Simulation summary

At the MACE-MPA-0 (machine-learned potential) level, AgAlGeO4 (I-4) (33% unlike-species pairs, I-4 ordering) shows a volume of 15.1 Å³/atom.
At the GGA-PBEsol level, MnFeSi4 (P4/mmm) (remark: doubtful) shows a density of states within about 0.2 eV of the Fermi level of 0.587 states/eV per atom and a largest spin moment on one atom of 0.278 μB.
According to HSE03, Mg4Bi2N (I4/mmm) has a calculated band gap of 0.00 eV.
At the SevenNet-l3i5 (machine-learned potential) level, Pb2V3O8 (C2/m) (remark: without LO-TO splitting) shows a highest zone-center phonon of 614 cm-1.
At the HSE level, LuTi2Ir2 (I4/mmm) shows a calculated band gap of 0.00 eV.
According to r²SCAN+D3(BJ), C8H6N2O2S4 (P-1) (external pressure of 1.5 GPa) has a calculated smallest direct gap of 1.178 eV.
According to GGA-PBEsol, 51R-carborundum ([0001] axis strained uniaxially by +2.4%) has a calculated band gap of 1.77 eV. Experimentally, unstrained SiC (2H, P63mc) has a band gap of 3.3 eV (298 K, indirect, approximate).
According to PET-OMat-S (machine-learned potential), KVS2O8 (C2/m) has a volume of 14.7 Å³/atom.
At the vdW-DF-cx level, Pb3Ti2O5F4 (I4/mmm) (at 8 GPa) shows a calculated band gap of 1.77 eV.
At the r²SCAN level, beta-Cr2N (P-31m) shows a density of states within about 0.2 eV of the Fermi level of 0.982 states/eV per atom, a shear modulus (Hill average) of 151.6 GPa, a Young's modulus (Hill average) of 391.2 GPa, an elastic constant C11 of 511.9 GPa, an elastic constant C12 of 165.9 GPa and an elastic constant C13 of 253.3 GPa. When it is measured, the Young's modulus is 313.8 GPa (hexagonal).
According to r²SCAN+rVV10, NiAg3O6 (Cmmm) has a volume of 12.2 Å³/atom.
According to HSE, CaRuCuSi2 (I-4m2) ((001) plane strained biaxially by -0.5%) has a calculated band gap of 0.00 eV.
According to r²SCAN, C54 titanium digermanide ([010] axis strained uniaxially by +1.5%) has a volume of 16.0 Å³/atom. Experiment gives unstrained TiGe2 (Fddd) a volume of 15.97 Å³/atom (diffraction).
According to GGA-PBEsol, CrTiNbN3 (P3m1) ((10-10) plane strained biaxially by +0.75%) has a volume of 9.5 Å³/atom.
According to HISS, Hf5Fe4Al (P4/mmm) has a magnetic moment of 0.13 μB/atom.
At the AM05 level, AuAg3 (Pmm2) shows a bulk modulus of 124 GPa.
According to HSE, CoRu7 (Fm-3m) (in the CoNi7 lattice) has a density of states within about 0.2 eV of the Fermi level of 0.511 states/eV per atom, a spin polarisation near the Fermi level of -5.59 % and a largest spin moment on one atom of 0.801 μB.
At the SevenNet-0 (machine-learned potential) level, TiMo3 (R-3m) ((11-20) plane strained biaxially by +3%) shows an energy relative to the unstrained cell of 13.90 meV/atom and a mean in-plane stress, positive in tension of 4.761 GPa.
According to r²SCAN+rVV10, MgTeMoO6 (P21212) ((001) plane strained biaxially by +1%) has a calculated smallest direct gap of 3.364 eV.
According to PBEsol0, NaBaAgHfS4 (P-42c) has an onset of strong absorption (10 per μm) of 4.099 eV, a reflectance at 589 nm of 14.59 %, a refractive index at 589 nm of 2.236, an extinction coefficient at 589 nm of 0.000, a refractive index at 193 nm of 2.419 and an extinction coefficient at 193 nm of 1.452.
According to r²SCAN, Ni3P2 (P4/mbm) (at 6 GPa) has a volume of 11.4 Å³/atom.
At the r²SCAN level, TiTaIrNi5 (Pmm2) (-1% biaxial strain in the (010) plane) shows a lattice constant a of 3.613 Å, a lattice constant b of 3.747 Å, a lattice constant c of 7.170 Å, a density of 12.22 g/cm³, a mean distance to the nearest neighbour of 2.524 Å and a shortest distance from Ir to its first shell of neighbours of 2.544 Å.
At the GGA-PBEsol level, HgInGa4S8 (P-42m) shows a volume of 22.7 Å³/atom.
At the DFT-LDA level, YbNiIn2 (Cmcm) ([010] axis strained uniaxially by -3%) shows a density of states within about 0.2 eV of the Fermi level of 1.682 states/eV per atom.